DFT results

Measurements on GeSe (Pnma) find a volume of 22.91 Å³/atom (diffraction). MS2 gives rock-salt germanium(II) selenide a mean atomic volume of 22 Å^3/atom.

DFT-LDA predicts that Tl2SnTe3 [C2/m] (-2.4% biaxial strain in the (001) plane) has an E_strained − E_unstrained of 6.076 meV/atom and a direction-averaged in-plane stress σip (positive for tension) of -1.227 GPa.